DFT results

formula & symmetry & method & remark & result & experimental value \\
\hline
NaY2Se3(0001) surface & P63/mmc, no. 194 & r2SCAN & - & work function φ 1.26 eV & - \\
Sr2CaB2N4 & R-3m & DD-r²SCANH with spin-orbit coupling & - & calculated band gap 4.16 eV & - \\
Mg7Zn4RuF24 & Pmmm, no. 47 & HSE06 & - & calculated band gap 3.57 eV & - \\
La3GdW6O23S & P1, no. 1 & r2SCAN & the magnetic order is undecided & net spin moment 0.21 μB per atom & - \\
La2BiO2 & Cmme & r2SCAN & - & mean atomic volume 23.6 Å³ per atom & - \\
SrCe2O4 & I-42d, no. 122 & r2SCAN & - & mean atomic volume 14.9 Å³ per atom & - \\
Zr2O3S & P21, no. 4 & r2SCAN & - & G 43 GPa; Young modulus 115 GPa & - \\
GaAl2As3 & Pbca, no. 61 & HSE06 & - & calculated band gap 1.92 eV & - \\
m-Ni4B3 & - & RPBE & +2.03 eV on another face & RPBE adsorption energy of C 2.49 eV & - \\
Rb3BiO3 & P213, no. 198 & HSE06 & - & calculated band gap 4.39 eV & - \\
γ-BiB3O6 & P21/c & r²SCAN+rVV10 & - & mean atomic volume 9.4 Å³ per atom & BiB3O6 (C2): volume 11.13 Å³/atom (diffraction) \\
GdMnSc22Te12Se24 & Pmm2, no. 25 & r²SCAN+rVV10 & - & theoretical density 4.81 g/cc; energy relative to the most stable decomposition products 55 meV/atom; energy of cohesion 4.97 eV per atom & - \\
Mg2CdB30C6N24 & P-3, no. 147 & HSE06 & - & calculated band gap 1.84 eV & - \\
Zr3Si4Se & I-4m2, no. 119 & r2SCAN & - & net spin moment 0.00 μB per atom & - \\
TaMo5HTe8(101) surface & P-1, no. 2 & r2SCAN & - & work function φ 5.11 eV & - \\
Ba3Pb2O3 & P4/nmm, no. 129 & HSE06 & - & calculated band gap 0.00 eV & - \\